DFT results

r2SCAN meta-GGA gives half-Heusler NiTiSb a near-Fermi-level density of states (DOS, window half-width ≈ 0.2 eV) of 0.942 states/eV per atom and an average band velocity magnitude at E$_{F}$ of 2.714 10⁵ m/s.
r2SCAN meta-GGA predicts that C40 tantalum disilicide (P6$_{4}$22, hexagonal) has a cell volume per atom of 14.4 Å³ per atom. In experiments on it, the volume is 14.47 Å³/atom (diffraction).